1. T-YNbO$_{4}$, (001)-plane biaxial strain: +1.6%: PET-OMAD-S (machine-learned potential) cell volume per atom 12.4 Å3/atom [observed: unstrained YNbO4 (C2/c): volume 12.22 Å³/atom (diffraction)]
2. Nb$_{3}$Mo$_{2}$Co (space group P4/mmm): DFT-HSE06 minimum optical phonon frequency ω$_{min}$ at the Γ point (imaginary modes negative) 73.33 1/cm
3. LuSb2O4Cl (space group P4/mmm), +2.4% biaxial strain in the (100) plane: MACE-MPA-0 (machine-learned potential) elastic strain energy 6.997 meV atom⁻¹, direction-averaged in-plane stress σ$_{ip}$ (positive for tension) 3.009 GPa
4. ZnCN2 (space group R-3m): DFT-PBEsol cell volume per atom 10.5 Å3/atom [observed: ZnCN2 (I-42d): volume 13.16 Å³/atom (293 K, diffraction)]
5. Mo2CSi (space group P63/mmc), on the lattice of Ti2CSi: DFT-PBEsol electronic DOS in a window of about ±0.2 eV centered on the Fermi energy 0.622 states/eV per atom
6. TiTa$_{2}$Ru$_{3}$ (space group P4/mmm): WC electronic DOS in a window of about ±0.2 eV centered on the Fermi energy 0.914 states/eV per atom
7. HfNb$_{2}$N (space group P4/nmm), (001)-plane biaxial strain: +1%: OFR2 (remark: doubtful: the average over energy may be far from the value at the Fermi level itself, and can even change the other way) electronic DOS in a window of about ±0.2 eV centered on the Fermi energy 0.738 states/eV per atom
8. Ga5NP4 (space group I-4): DFT-r2SCAN enthalpy of formation -0.47 eV/atom
9. BaAl$_{2}$AgSi (space group I4mm): PET-OMAD-S (machine-learned potential) cell volume per atom 21.6 Å3/atom
10. Hf$_{3}$In (space group Fmmm): PET-OMAD-S (machine-learned potential) highest zone-center phonon frequency of the computed cell 160.2 1/cm
11. Al$_{5}$NP$_{4}$ (space group I$\bar{4}$): DFT-PBEsol enthalpy of formation -0.68 eV/atom
12. Ni$_{2}$Cu$_{3}$Al$_{3}$ (space group P$\bar{6}$2m): DFT-PBEsol (remark: without LO-TO splitting) highest optical phonon frequency at Γ 379 1/cm